Computed values

r2SCAN run on Na2NiO2 (space group Cmc21), Co substitutional on Ni, 1 out of 6 finished: total spin moment per cell = 3 μB, largest single-site spin moment (m_max) = 2.510 μB
LDA run on Ga2Al2PAs3 (space group Cm), neutral vacancy on the Ga sublattice (site 3 of 3), 32-site supercell (remark: doubtful) finished: total spin moment per cell = 0.211 μB, largest single-site spin moment (m_max) = 0.068 μB
OFR2 run on Ba2Ga3Ge (space group P6/mmm) (remark: doubtful: it includes the strain energy of another functional's geometry) finished: enthalpy of mixing ΔH_mix from the P6/mmm end members BaGa2 and BaGe2 = -61.69 meV per atom
PBEsol run on PuTe2 (100) surface (space group P4/nmm), 10.9 Å slab finished: surface energy σ = 0.67 J/m2
MS2 run on IrSF (space group P3m1), atomically thin sheet, 2-layer finished: computed band gap Eg = 1.34 eV
r2SCAN run on KAl2NbO6 (space group C2/c) (remark: doubtful) finished: directionally averaged hole effective mass (harmonic mean) = 4.501 m_e
SevenNet-l3i5+D3(BJ) (machine-learned potential) run on TaRhCuGa (space group F-43m), (110) surface, 6.5 Å film finished: surface energy σ = 2.01 J/m2
PBEsol run on Pb6Se3STe2 (space group C2) finished: volume = 29.6 Å³/atom
PBEsol+DMFT run on MgFeCr3AlO8 (space group R3m) (remark: not the ground state) finished: largest long-lived d-shell local moment in the paramagnetic state = 3.836 μB, largest instantaneous d-shell magnetic moment = 3.859 μB
r2SCAN+D3(BJ) run on TaBSe (space group R-3m) finished: DOS within ~0.4 eV of EF = 0.187 states/eV per atom
r2SCAN+rVV10 run on RbSb (space group P212121) finished: formation energy per atom = -0.57 eV per atom; vs experiment: formation enthalpy -100 kJ/mol (298.15 K, National Bureau of Standards selected value)
r2SCAN+rVV10 run on WMo3 (space group Fm-3m) finished: computed E_LUMO − E_HOMO = 0.000 eV
PBEsol run on CsScS2 (space group R3m) finished: formation energy per atom = -1.76 eV per atom
HSE06 run on Ag2In2Sn (100) surface (space group P4/mbm), 16.4 Å slab finished: workfunction = 4.09 eV
PBEsol+D4 run on CaAl4 (space group I4/mmm) finished: volume = 20.3 Å³/atom
r2SCAN+rVV10 run on CaZn2AlSi (100) surface (space group I-4m2), 4.0 Å slab finished: surface energy σ = 1.12 J/m2